Formula & Space group & System & Method & Result & experimental value \\
\hline
orthorhombic Cu$_{7}$Ge & Pmmn, orthorhombic & - & r²SCAN & density ρ 9.03 g cm⁻³; ΔE vs. competing phases 14 meV atom⁻¹; crystal binding energy relative to isolated atoms 3.88 eV per atom; total DOS at the Fermi energy 0.29 per eV per atom & - \\
Cu$_{6}$TmCa$_{2}$Ge$_{6}$ & Fmmm & (0 3 1) slab & r²SCAN & vacuum work function 4.33 eV & - \\
tetragonal ZrMoO$_{4}$ & I4$_{1}$/amd, tetragonal & (112) slab & r²SCAN+U+rVV10 & surface formation energy 1.38 J m-2 & - \\
monoclinic Ni$_{3}$Cu$_{4}$Zn & C2/m, monoclinic & (31$\bar{1}$) slab & r²SCAN & surface formation energy 1.69 J m-2 & - \\
orthorhombic BaBe$_{2}$Si$_{2}$O$_{7}$ & Pmn2$_{1}$, orthorhombic & - & r²SCAN & rigidity modulus 70 GPa; Young's modulus (Y) 168 GPa & - \\
Mg3Rh5B2 & P4/mbm & - & r²SCAN & incompressibility 163 GPa & - \\
rhombohedral Nb$_{4}$Au & R$\bar{3}$m, rhombohedral & - & r²SCAN & rigidity modulus 37 GPa; Young's modulus (Y) 104 GPa & - \\
triclinic VBe$_{8}$Si$_{7}$As$_{12}$P$_{4}$ & P1, triclinic & - & HSE & calculated band gap 1.06 eV & - \\
orthorhombic Cs$_{10}$SbAsS$_{8}$Cl$_{4}$ & Imm2, orthorhombic & (100) slab & r²SCAN & surface formation energy 0.22 J m-2 & - \\
tetragonal CaCuIn$_{5}$ & P4/mmm, tetragonal & - & r²SCAN & density ρ 6.81 g cm⁻³; ΔE vs. competing phases 34 meV atom⁻¹; crystal binding energy relative to isolated atoms 2.82 eV per atom; total DOS at the Fermi energy 0.38 per eV per atom & - \\
tetragonal RaCaTi$_{2}$O$_{6}$ & P4/mmm, tetragonal & - & HSE & magnetic moment 0.00 μ_B/atom & - \\
cubic HfZr$_{3}$C$_{4}$ & Pm$\bar{3}$m, cubic & dilute Si impurity & r²SCAN & enthalpy of dissolution per Si atom 1.51 eV; ΔH$_{sol}$(Si) at saturation 2.76 eV; change in supercell volume due to one Si atom 12.0 Å3 & - \\
cubic ReO3 & Pm-3m & no spin & r²SCAN & atomic volume 13.1 Å^3/atom & ReO3 (Pm-3m): volume = 13.02 Å³/atom (diffraction) \\
ScRhSb & Pnma & (201) surface & r²SCAN & vacuum work function 3.83 eV & - \\
orthorhombic ScZn$_{11}$Al & Imm2, orthorhombic & (001) slab & r²SCAN & surface formation energy 1.08 J m-2 & - \\
Heusler Ir$_{2}$MnGa & - & (311) slab & r²SCAN & surface formation energy 2.45 J m-2 & - \\